Computed values

formula	symmetry	system	method	remark	result	experiment
MnAu2Zn	Fm-3m	(110) surface, 4.4 Å thick film	MACE-MPA-0 (machine-learned potential)	-	surface energy γ 0.78 J m⁻²	-
Li2SrSnSe4	I-42m	(100) surface, 7.0 Å film	PBEsol+D3(BJ)	doubtful: it includes the strain energy of another functional's geometry	surface energy γ 0.65 J m⁻²	-
Zr5Ru	P4/mmm	-	DFT-PBEsol	-	C33 142.1 GPa; C44 60.25 GPa; isotropic Poisson ratio (VRH) 0.313; longitudinal wave velocity of the polycrystalline aggregate 4.919 km/s; v_t (polycrystal) 2.568 km/s; Debye temperature Θ_D from the average sound velocity 313.1 K	-
CrIr2	Cmcm	(001) surface, 6.4 Å thick film	DFT-r2SCAN	-	mean nearest-neighbour distance 2.562 Å; height difference between the highest and lowest nuclei in the film 4.268 Å; smallest interatomic separation 2.511 Å	-
Hf4CuZn	P4/mmm	-	MACE-MPA-0 (machine-learned potential)	-	C44 86.76 GPa; isotropic Poisson ratio (VRH) 0.296; longitudinal wave velocity of the polycrystalline aggregate 3.966 km/s; v_t (polycrystal) 2.136 km/s; Debye temperature Θ_D from the average sound velocity 264.8 K	-
Ta2NbVN4	P-6m2	B_N defect (next to 3 Ta and 3 V), 1/16 substitution	r²SCAN+rVV10	-	ΔE_sub 3.24 eV	-
Ag2Nb3Se6Te	Amm2	(010) surface, 5.1 Å thick film	DFT-PBEsol	-	electron work function 4.60 eV	-
BeAg2GeSe4	I-4	Cl_Se defect, 1/16 substitution	r²SCAN+D3(BJ)-ATM	doubtful: it includes the strain energy of another functional's geometry	ΔE_sub -0.07 eV	-
PbIn2O4	Fd-3m	-	DFT-r2SCAN	-	cell volume per atom 15.3 Å3/atom	-
Ba2Pd4AuGe3	P-4m2	-	DFT-PBEsol	-	DOS near E_F (about ±0.4 eV) 0.530 states/eV per atom	-
LiH3NI	P2_1	-	TASK	-	theoretical widest DOS gap near the Fermi level E_F 6.957 eV; theoretical energy gap between occupied and unoccupied states 6.957 eV	-
MnIr5	-	(010) film, about 11 Å thick	BEEF-vdW	-	DOS near E_F (about ±0.2 eV) 1.050 states/eV per atom; degree of spin polarisation around E_F 15.53 %; largest local magnetic moment (spin contribution) 2.341 Bohr magnetons	-
Ga4Al2P3Sb3	Pm	-	DFT-HSE06	-	theoretical widest DOS gap near the Fermi level E_F 0.450 eV; theoretical energy gap between occupied and unoccupied states 0.450 eV	-
Mg2Pb5S4Se3	Cm	Bi_Se defect (site 2 of 3), 1/9 substitution	DFT-PBEsol	-	ΔE_sub 2.57 eV	-
Hf2WIrO8	Cmmm	neutral V_Hf defect, vs. pure elements, 24 atoms/cell	AM05	doubtful: it includes the strain energy of another functional's geometry	formation enthalpy 8.11 eV	-
TiAgZnIn	P4mm	(110) surface, 6.3 Å film	r²SCAN+SOC	-	DOS near E_F (about ±0.2 eV) 0.812 states/eV per atom	-
GdRu2Si2	I4/mmm	-	DFT-PBEsol	-	lattice constant a 4.144 Å; c 9.562 Å	a = 4.165, c = 9.613 Å (tetragonal ThCr2Si2-type, 300 K, neutron powder diffraction)
WC-type MoP	-	Ru_Mo defect, 1/27 substitution	DFT-r2SCAN	doubtful	ΔE_sub 0.86 eV	-
alpha-Rb2Te	Pnma	(001) surface, 10.9 Å film	DFT-PBEsol	-	ionisation energy 3.22 eV	Rb2Te (phase not stated): ionisation energy 3.7 eV (photoemission threshold)
HfZr3Ir2Ga6	R3m	-	PET-OMat-S (machine-learned potential)	-	formation energy -0.61 eV atom⁻¹	-
In6AlAs5Sb2	P1	neutral In_Sb defect (next to 1 Al and 3 In), vs. pure elements, 28 atoms/cell	rSCAN	doubtful: it includes the strain energy of another functional's geometry	formation enthalpy 1.75 eV	-
ZrSn2S6	P-31m	sheet, 3 layers	GW (G0W0 from PBE)	-	theoretical E_g (direct) 2.011 eV	-
NaNiO2	P2_1/c	-	DFT-r2SCAN	-	largest local magnetic moment (spin contribution) 0.865 Bohr magnetons	NaNiO2 (monoclinic Jahn-Teller distorted layered structure, C2/m): ordered moment 1 μB (powder, for Ni, neutron diffraction)
Pt2PdTe6	P-31m	-	TM	-	DOS near E_F (about ±0.2 eV) 0.369 states/eV per atom	-